DFT results

The (001) facet of orthorhombic Fe2BaSe3 (space group Pnma) (4.5 Å thick film) was studied in DFT-PBEsol (remark: not the ground state), where its largest on-site spin moment equals 3.056 Bohr magnetons. The (110) facet of cubic NbC (space group F-43m) (3.4 Å thick film) was studied in DFT-PBE, where its surface energy σ equals 2.07 J m⁻². Experiment gives NbC (Fm-3m) a mean surface energy of 2.35 J/m². Mo3SnTe8 (space group Pm) was studied in PBE+D3(BJ), where its mean interlayer spacing ⟨d⟩ equals 13.69 angstrom. SnSiO4 (space group C2221) was studied in DFT-PBEsol (remark: doubtful), where its hole effective mass (harmonic mean over directions) equals 4.035 m0. The (010) surface of CaF2 (space group Pmc21) (12.5 Å film) was studied in DFT-PBE, where its electron affinity χ equals 2.20 eV. FeCo2NiB2 (space group Cm) was studied in DFT-PBE, where its D(E) averaged from about 0.4 eV below to about 0.4 eV above E_F equals 1.000 states/eV per atom, its spin polarization around the Fermi energy equals -43.57 % and its largest on-site spin moment equals 1.931 Bohr magnetons. A nanosheet of trigonal ordered In0.5Ga0.5S (space group P-3m1) (2-layer) was studied in r2SCAN+rVV10, where its hole effective mass (harmonic mean over directions) equals 6.386 m0. Within MACE-MPA-0 (machine-learned potential), substitutional C on the N site (C_N) in rhombohedral AlInNSb (space group R3m) (site fraction 1/7) is found to have a substitution energy of 1.77 eV. tetragonal Nb2SrBaO6 (space group P4/mmm) was studied in WC, where its D(E) averaged from about 0.4 eV below to about 0.4 eV above E_F equals 0.251 states/eV per atom. Within PBE0, alpha-Si3N4 is found to have a calculated largest energy gap near the Fermi level of 6.888 eV and a calculated HOMO-LUMO gap of 6.888 eV. In experiments on it, the optical gap is 5.6 eV (powder, diffuse reflectance edge). A neutral vacancy on the O sublattice (V_O) (next to 4 Zn) in monoclinic Zn2MgO3 (space group P21) (cell size N_atoms = 24) was studied in DFT-PBE, where its mean outward NN displacement Δr around the defect equals -0.164 angstrom and its maximum atomic displacement in the host lattice equals 0.218 angstrom. Within DFT-PBE, the (110) facet of cubic NiVSi (space group F-43m) (9.6 Å thick film) is found to have a magnetic moment of 0.01 μB per atom.